First-principles data

## SrNiGa2 in Cmcm
r²SCAN results
cell volume per atom: 20 Å^3/atom

## Sn4Y3Ba2 in P2_1/c
r²SCAN results
cell volume per atom: 33 Å^3/atom

## Re2Lu5C7 in Cmmm
r²SCAN results
cell volume per atom: 13 Å^3/atom

## Cu4RbS3 in P4/mmm
r²SCAN results
cell volume per atom: 18 Å^3/atom

## MnPtIrO6 in P-31c
r2SCAN+U results
cell volume per atom: 11 Å^3/atom

## Fe5Pt in Cmmm
r²SCAN results
cell volume per atom: 13 Å^3/atom

## Y5PdSe4 in C2/m
r²SCAN results
cell volume per atom: 24 Å^3/atom

## Nb2Ti4Ge3C3 in C2/c
r²SCAN results
cell volume per atom: 14 Å^3/atom

## Ga2FeSc in Cmcm
r²SCAN results
cell volume per atom: 16 Å^3/atom

## CaAg2Se2 in P-3m1
r²SCAN results
cell volume per atom: 23 Å^3/atom

## Au5Ba6Ge in Cmmm
r²SCAN results
cell volume per atom: 32 Å^3/atom

## Sn2Hf6Si in P-62m
r²SCAN results
cell volume per atom: 21 Å^3/atom

## PuCs2I4Br2 in C2/m
r2SCAN+U results
cell volume per atom: 45 Å^3/atom

## ScTl2CsI6 in R3
r2SCAN+rVV10 results
cell volume per atom: 46 Å^3/atom

## ScY3Se6 in R-3
r2SCAN+rVV10 results
cell volume per atom: 28 Å^3/atom

## VZn8 in I4/mmm
r²SCAN results
cell volume per atom: 14 Å^3/atom

## YScC in C2/m
r2SCAN+rVV10 results
cell volume per atom: 20 Å^3/atom

## ordered ScPt2Ga0.5Al0.5 in P-3m1
r²SCAN results
cell volume per atom: 17 Å^3/atom

## Sr2Fe(BO3)2 in C2/m
r2SCAN+U results
cell volume per atom: 12 Å^3/atom

## SrN2O6 in Fdd2
r²SCAN results
cell volume per atom: 13 Å^3/atom
experimental value: SrN2O6 (Pa-3): volume 13.23 Å³/atom (diffraction)

## VZrAs in I4/mmm
r²SCAN results
cell volume per atom: 17 Å^3/atom

## TaSeS in R3m
r2SCAN+rVV10 results
cell volume per atom: 21 Å^3/atom

## LiIrGa2 in Fm-3m
r²SCAN results
cell volume per atom: 14 Å^3/atom
experimental value: volume 13.53 Å³/atom (diffraction)

## Ga4FeSr in Pmma
r²SCAN results
cell volume per atom: 19 Å^3/atom

## Zn2Rh3Ge in P-3m1
r²SCAN results
cell volume per atom: 13 Å^3/atom

## Ga2HgCsBr8 in R-3
r2SCAN+rVV10 results
cell volume per atom: 33 Å^3/atom

## Ag2CuMg in I-4m2
r²SCAN results
cell volume per atom: 16 Å^3/atom

## ZrFeRbS3 in Cmcm
r²SCAN results
cell volume per atom: 23 Å^3/atom

## AlZn4La2Ge3 in P-4m2
r²SCAN results
cell volume per atom: 20 Å^3/atom

## CH3O7PrS in P4_3
r2SCAN+rVV10 results
cell volume per atom: 11 Å^3/atom
experimental value: volume 11.02 Å³/atom (296 K, diffraction)

## Cu5GdBa2S6 in C2/m
r²SCAN results
cell volume per atom: 20 Å^3/atom

## LiCaLaS3 in Pnma
r²SCAN results
cell volume per atom: 22 Å^3/atom